With DFT (r2SCAN), we obtain for Nb2CrB2 in P4/mbm a mass density of 7.54 g/cc, an energy above the convex hull of competing phases of 22 meV per atom, a crystal binding energy relative to isolated atoms of 6.38 eV per atom and a DOS at EF of 0.27 per eV per atom. Calculations on CaMg2P2 in P-3m1 with diffusion Monte Carlo on cohesion (with LDA's fixed nodes, against r2SCAN+rVV10) yield a cohesive energy correction ΔE_coh from diffusion quantum Monte Carlo of -0.28 eV per atom. With r2SCAN+rVV10, we obtain for RbAlBr6 in P1 a mass density of 3.56 g/cc, an energy above the convex hull of competing phases of 26 meV per atom and a crystal binding energy relative to isolated atoms of 2.85 eV per atom. Calculations on Pt2ThO6 in P-31m (no spin) with DFT (r2SCAN) yield a shear modulus of elasticity of 56.8 GPa and an elastic modulus of 155 GPa. With hybrid DFT (HSE06), we obtain for MgB2O4 in C2/c a theoretical minimum direct energy gap of 9.12 eV. Calculations on Zr2MnFe3 in R-3m with DFT (r2SCAN) yield a maximum magnetic moment on an individual atom of 2.88 Bohr magnetons, a spontaneous magnetization of 0.91 T, a Fermi-level spin polarization magnitude of 14 % and an E(lowest non-FM order) − E(FM) of 88 meV per magnetic atom. Calculations on a (110)-oriented spinel MgCr2S4 surface with r2SCAN+rVV10 (remark: may be polar) yield a surface energy σ of 1.21 J/m2. Calculations on CeThN2 in R-3m (no spin) with DFT (r2SCAN) yield a mass density of 9.94 g/cc, a crystal binding energy relative to isolated atoms of 6.59 eV per atom and a DOS at EF of 0.782 per eV per atom. Calculations on KCu4Sb2 in R-3m with DFT (r2SCAN) yield a mass density of 6.17 g/cc, an energy above the convex hull of competing phases of 6 meV per atom, a crystal binding energy relative to isolated atoms of 3.24 eV per atom and a DOS at EF of 0.24 per eV per atom. With DFT (r2SCAN), we obtain for Ca2PbO4 in Pbam a cell volume per atom of 13.8 A^3/atom. As measured, it has a volume of 13.73 Å³/atom (diffraction). Calculations on Ti5MoN6 in P63/mmc with DFT (r2SCAN) yield a formation energy from the elements of -1.65 eV per atom. With DFT (r2SCAN), we obtain for Nb2SbO6F in Imma a formation energy from the elements of -2.45 eV per atom. With the RPA on the rivals' mixture (on r2SCAN's orbitals), we obtain for Rh5Ga2As in Pbam a ΔE_RPA relative to the competing phase mixture of -7 meV per atom. With DFT (r2SCAN), we obtain for SrMn2Sb2 in I4/mmm a formation energy from the elements of -0.66 eV per atom. With DFT (r2SCAN), we obtain for Sr3Sc2O6 in I4/mmm a cell volume per atom of 15.0 A^3/atom. Calculations on Au2ZrAl in Fm-3m with DFT (r2SCAN) yield a mass density of 11.78 g/cc, an energy above the convex hull of competing phases of 39 meV per atom, a crystal binding energy relative to isolated atoms of 4.61 eV per atom and a DOS at EF of 0.30 per eV per atom. With DFT (r2SCAN), we obtain for Fe3Al2Ge in P-3m1 a r2SCAN saturation magnetization μ_0M_s of 0.00 T. With hybrid DFT (HSE06), we obtain for BaSi4O9 in P321 a theoretical bandgap energy of 6.45 eV. With DFT (r2SCAN), we obtain for Sc2GeTe in R-3m a net magnetization of 0.00 Bohr magnetons per atom. With r2SCAN+rVV10, we obtain for CaSn4Te5 in I4/mmm a B0 of 45 GPa. With DFT (r2SCAN), we obtain for the (001) surface of Li5TiAs3 in P21/c (another cut) a surface energy σ of 0.67 J/m2. Calculations on a (100)-oriented Co3Al2Sn2 surface in Immm with DFT (r2SCAN) yield a surface energy σ of 1.30 J/m2. With rev-vdW-DF2, we obtain for SiBr2Cl2 in P21/c a formation energy from the elements of -1.06 eV per atom. Calculations on NbTe4Br in C2/c with G₀W₀@r2SCAN (with r2SCAN's spin-orbit coupling added) yield a theoretical G0W0+SOC direct band gap of 0.76 eV and a theoretical direct QP gap minus fundamental QP gap (G_0W_0, SOC included) of 0.14 eV. With r2SCAN+rVV10, we obtain for a (210)-oriented Cd4TeSe3 surface in P-43m a surface energy σ of 0.64 J/m2. With DFT (r2SCAN), we obtain for a (10-10)-oriented LaAlH6 surface in R-3m a surface energy σ of 0.62 J/m2. With r2SCAN+DMFT at 600 K, we obtain for La2ZnNiO6 in R-3 a proportion of states on the magnetic ions at that gap's poorer edge of 0.00 %. Calculations on Sr2Ca2As2O in I4/mmm with AFQMC on cohesion (with the RPA's size correction) yield an auxiliary-field QMC cohesive energy E_coh of 4.14 eV per atom and a relative correlation contribution to the cohesive energy of 36 %. With DFT (r2SCAN), we obtain for BaMg2S3 in Cmcm a net magnetization of 0.00 Bohr magnetons per atom. With hybrid DFT (HSE06), we obtain for Mg2ZnO3 in P-3m1 a theoretical minimum direct energy gap of 5.08 eV. Calculations on LuCrO4 in I41/amd with hybrid DFT (HSE06) yield a net magnetization of 0.00 Bohr magnetons per atom. With hybrid DFT (HSE06), we obtain for TlSe-type TlInTe2 a theoretical bandgap energy of 0.94 eV. In the lab, TlInTe2 (I4/mcm) shows a band gap of 0.86 eV (indirect).